1. BaCrSb2 [I4/mmm, #139], under 3 GPa pressure: CHGNet 0.3.0 (machine-learned potential) volume 28.1 Å³/atom
2. ordered Ba0.5Ca0.5FCl [R3m, #160]: DFT-PBEsol volume 23.5 Å³/atom
3. Si4C3Ge [P-4m2, #115]: DFT (LDA) volume 12.0 Å³/atom
4. Ga2O3 [R3m, #160]: SevenNet-0 (machine-learned potential) volume 10.6 Å³/atom [measured: Ga2O3 (C2/m): volume = 10.44 Å³/atom (273 K, diffraction)]